{"formula": "Li4Cl3Br", "sg": "Cmmm", "xc": "revPBE", "volume [Å^3/atom]": 19.1}
{"formula": "As5SbSe4Te5", "sg": "Cm", "xc": "MACE-MPA-0 (machine-learned potential)", "volume [Å^3/atom]": 29.5}
{"formula": "ordered Ge0.5Si0.5S2", "sg": "P-4m2", "xc": "SevenNet-l3i5+D3(BJ) (machine-learned potential)", "volume [Å^3/atom]": 21.6}
{"formula": "δ-titanium nitride", "case": "+2.4% isotropic strain within the (001) plane", "xc": "MEAM (force field)", "volume [Å^3/atom]": 10.0, "experiment": "unstrained TiN (Fm-3m): volume = 9.49 Å³/atom (diffraction)"}
{"formula": "RuMoWTa", "sg": "F-43m", "case": "+2% isotropic strain within the (001) plane", "xc": "PBE", "volume [Å^3/atom]": 16.3}
{"formula": "MoGeSi", "sg": "P4/mmm", "case": "-0.75% isotropic strain within the (001) plane", "xc": "PBEsol", "volume [Å^3/atom]": 13.9}
{"formula": "YCrO3 (yttrium chromite)", "sg": "Pnma", "case": "AFM, alternating (110) planes", "xc": "PBE", "volume [Å^3/atom]": 11.1}
{"formula": "BaAgAs", "sg": "P63/mmc", "xc": "SevenNet-l3i5+D3(BJ) (machine-learned potential)", "volume [Å^3/atom]": 27.4, "experiment": "volume = 27.32 Å³/atom (diffraction)"}
{"formula": "ordered K0.5Li0.5O", "sg": "P6_3/mmc", "xc": "PBEsol", "volume [Å^3/atom]": 13.2}
{"formula": "ordered Ge0.25Si0.75", "sg": "Cmcm", "xc": "r2SCAN", "volume [Å^3/atom]": 20.7}
{"formula": "ordered Zn0.75Cd0.25Te", "sg": "P-43m", "xc": "Stillinger-Weber (force field)", "volume [Å^3/atom]": 29.7}
{"formula": "Mo6WC7", "sg": "P-6m2", "case": "+0.8% isotropic strain within the (11-20) plane", "xc": "MACE-MPA-0 (machine-learned potential)", "volume [Å^3/atom]": 10.4}
{"formula": "Zr2Si (dizirconium silicide)", "sg": "I4/mcm", "case": "+3% isotropic strain within the (001) plane", "xc": "PBEsol", "volume [Å^3/atom]": 19.7, "experiment": "unstrained Zr2Si (I4/mcm): volume = 19.29 Å³/atom (diffraction)"}
{"formula": "NiCoSi2", "sg": "Pmc2_1", "xc": "PBE", "volume [Å^3/atom]": 12.0}
{"formula": "ordered RuGe0.125Si0.875", "sg": "R3", "xc": "PBE", "volume [Å^3/atom]": 13.4}
{"formula": "MnVO4", "sg": "P21/c", "case": "+1.6% biaxial strain in the (010) plane", "xc": "PBE", "volume [Å^3/atom]": 10.0}
{"formula": "ordered Hf0.5Zr0.5N", "sg": "P4/mmm", "xc": "RPBE", "volume [Å^3/atom]": 12.1}
{"formula": "AgLi5O2S", "sg": "P4/mmm", "case": "uniaxially strained by -0.75% along [100]", "xc": "MACE-MPA-0 (machine-learned potential)", "volume [Å^3/atom]": 13.9}
{"formula": "Ga6Al2P7As", "sg": "P3m1", "xc": "r2SCAN", "volume [Å^3/atom]": 20.6}
{"formula": "CaSrSn2O6", "sg": "P4/mmm", "case": "at 8 GPa", "xc": "rigid-ion Morse (force field)", "volume [Å^3/atom]": 12.6}
{"formula": "NiTaSi2", "sg": "Pmn2_1", "xc": "r2SCAN", "volume [Å^3/atom]": 13.1}
{"formula": "alpha-germanium monosulfide", "xc": "revTPSS", "volume [Å^3/atom]": 18.7, "experiment": "volume = 20.48 Å³/atom (diffraction)"}
{"formula": "YGa3", "sg": "Pm-3m", "xc": "MACE-MPA-0 (machine-learned potential)", "volume [Å^3/atom]": 19.6}
{"formula": "KTiOTe", "sg": "Pmm2", "xc": "PBE", "volume [Å^3/atom]": 27.6}
{"formula": "W3MoS2Te6", "sg": "Pm", "xc": "vdW-DF-cx", "volume [Å^3/atom]": 23.6}
{"formula": "GeBiSbSe4", "sg": "I-4m2", "case": "at 6 GPa", "xc": "PBEsol", "volume [Å^3/atom]": 24.1}
{"formula": "rhombohedral sodium niobate", "sg": "R3c", "xc": "PET-OMAD-S (machine-learned potential)", "volume [Å^3/atom]": 12.0, "experiment": "volume = 11.93 Å³/atom (84 K, diffraction)"}
{"formula": "ordered Hg0.5Zn0.5Te", "sg": "R3m", "xc": "Stillinger-Weber (force field)", "volume [Å^3/atom]": 30.9}
{"formula": "CsCl-type TlI", "sg": "Pm-3m", "xc": "PBEsol", "volume [Å^3/atom]": 35.4, "experiment": "volume = 36.99 Å³/atom (diffraction)"}
{"formula": "In3GaN4", "sg": "Cm", "xc": "PET-MAD-S 1.6 (machine-learned potential)", "volume [Å^3/atom]": 14.5}
{"formula": "CSiO4", "sg": "Cmmm", "xc": "MACE-MPA-0 (machine-learned potential)", "remark": "doubtful: it relaxed to a cell whose proportions differ from the given one's by over 8%", "volume [Å^3/atom]": 9.2}
{"formula": "Ti2Ba2N3F3", "sg": "Cm", "case": "+2.4% isotropic strain within the (010) plane", "xc": "PBE", "volume [Å^3/atom]": 15.7}